Computed values

compound & space group & case & method & volume [Å³ per atom] & lab value \\
\hline
CsBrF6 (cesium hexafluorobromate) & No. 148 & -0.75% [0001] uniaxial strain & PBE+D3(BJ) & 18.4 & unstrained CsBrF6 (R-3): volume = 17.48 Å³/atom (diffraction) \\
C3 Ge5 & No. 215 & -1% [001] uniaxial strain & GFN1-xTB (tight binding) & 15.3 & - \\
Ga2NP & R3m & - & BLYP & 17.3 & - \\
Ti2 W5 & No. 69 & - & PET-OMAD-S (machine-learned potential) & 15.7 & - \\
Pd2CuSn & P-6m2 & - & DFT-PBEsol & 17.6 & - \\
ordered In0.5Ga0.5N & No. 156 & -2.4% [1-100] uniaxial strain & DFT-PBE & 13.7 & - \\
Fe2InO4 & R-3m & +1.5% biaxial strain in the (0001) plane & DFT-PBEsol & 12.0 & - \\
Ca1 O2 Zn1 & No. 166 & R-3m ordering, 38% unlike pairs & DFT-r2SCAN & 11.6 & - \\